First-principles data

Calculations on monoclinic MgH4ZnO4 [P2/m] with PBE+D4 yield a volume of 8.2 Å³/atom.

With r²SCAN0, we obtain for Ta2O5 [Cmmm] (+2.25% biaxial strain in the (001) plane, other dimensions held) a theoretical band gap of 4.58 eV. In the lab, unstrained Ta2O5 (Amm2) shows a band gap of 4.0 eV (powder, diffuse reflectance).